DFT results

We ran HSEsol on a free-standing 2D crystal of WTe2 (tungsten telluride) (-0.5% biaxial strain in its plane) (remark: doubtful: the step to a band edge, which was taken from another method's bands, may not hold here) and found that its electron affinity (EA) is 3.34 eV.
We ran rev-vdW-DF2 on Ge2BiGaTe5 in R3m and found that its mean atomic volume is 29.4 A^3/atom.
When W2MoS9 in Cmmm (at 1.5 GPa) is calculated with GGA-PBE, the average DOS within approximately ±0.4 eV of the Fermi level is 0.628 states/eV per atom.
When Pb3Ti2O7 (lead titanium oxide) in I4/mmm is calculated with GGA-PBEsol, the average electron effective mass is 0.65 mₑ.
When Be2Cr2Co intermetallic in Pnnm is calculated with GGA-PBE, the enthalpy of formation is 0.01 eV atom⁻¹.
We ran GGA-PBE on a free-standing 2D crystal of ordered Sb2Se1.5Te1.5 and found that its calculated electronic band gap is 0.29 eV.
When Y4Sb2Te3 in P-43m (at 8 GPa) is calculated with r²SCAN, the mean atomic volume is 33.9 A^3/atom.
When a sheet of CdMnCl4 is calculated with GGA-PBE, the net magnetic moment μ is 0.83 μ_B/atom.
When stishovite (SiO2) in P4_2/mnm is calculated with PBE0@PBE, the calculated electronic band gap is 8.26 eV. Measurements on SiO2 (P42/mnm) find an optical gap of 8.75 eV (single crystal, 290 K, optical absorption threshold).
We ran r²SCAN on La2TaNbO8 (lanthanum tantalum niobium oxide) in C2 (-0.75% biaxial strain in the (100) plane) and found that its mean atomic volume is 13.7 A^3/atom.
When ordered GaTe0.5Se0.5 in P-3m1 (+0.75% uniaxial strain along [1-100]) is calculated with PBE+D3(BJ), the mean atomic volume is 27.3 A^3/atom.
We ran GGA-PBEsol on willemite-II Si3N4 in I-43d (remark: doubtful: the k-points may have missed a band edge, or a crossing of bands) and found that its calculated electronic band gap is 3.83 eV. In the lab, Si3N4 (amorphous) shows a band gap of 5.0 eV (stoichiometric).
We ran GGA-PBE on a free-standing 2D crystal of CoFePBr (on the lattice of MnFePBr) (remark: doubtful) and found that its electron work function is 5.42 eV.
We ran rSCAN on PtVSi (platinum vanadium silicide) in P6_3/mmc (+0.75% biaxial strain in the (0001) plane) and found that its average DOS within approximately ±0.2 eV of the Fermi level is 0.586 states/eV per atom, its spin polarization near E_F is 40.65 % and its maximum atom-resolved spin moment is 2.073 μ_B.
We ran GFN1-xTB (tight binding) on 21R-SiC (+4.5% shear strain between [11-20] and [1-100]) and found that its calculated electronic band gap is 1.95 eV. As measured, unstrained SiC (21R, R3m) has a band gap of 2.86 eV (4.2 K, indirect, exciton gap (exciton binding energy not added)).
When NiAu intermetallic in R-3m (-3% biaxial strain in the (0001) plane) is calculated with optB88-vdW, the net magnetic moment μ is 0.19 μ_B/atom.
We ran GGA-PBEsol on PbSbAsO6 in P-31c and found that its hole conductivity effective mass (directional harmonic mean) is 0.652 mₑ.
When a free-standing 2D crystal of Hg3Ga3Se2STe3 (on the lattice of In3Ga3Se2STe3) is calculated with GGA-PBE, the electron work function is 5.59 eV.
When KCu4Se3 (potassium copper selenide) in P4/mmm (-1.2% uniaxial strain along [100]) is calculated with r²SCAN, the mean atomic volume is 19.3 A^3/atom.
When ordered Ti0.5Zr0.5O2 in R-3m is calculated with GGA-PBE, the average electron effective mass is 1.01 mₑ.
When Pb2TiSnO6 (lead titanium tin oxide) in Pmm2 (-0.75% biaxial strain in the (100) plane) is calculated with GGA-PBE, the hole conductivity effective mass (directional harmonic mean) is 0.599 mₑ, the ΔE vs. the undeformed cell is 1.009 meV per atom and the mean in-plane stress (negative in compression) is -1.327 GPa.
We ran HSE06+D3(BJ) on HgSiNP in P3m1 (+1.5% uniaxial strain along [11-20]) and found that its calculated direct gap E_g,dir is 0.890 eV.
When GeBi3SbTe7 in P3m1 (+3% biaxial strain in the (0001) plane) is calculated with HSE06@PBE (remark: doubtful: the step to a band edge, which was taken from another method's bands, may not hold here), the calculated electronic band gap is 0.37 eV.
When Ni3O2 in R-3m is calculated with LDA, the average DOS within approximately ±0.2 eV of the Fermi level is 0.782 states/eV per atom.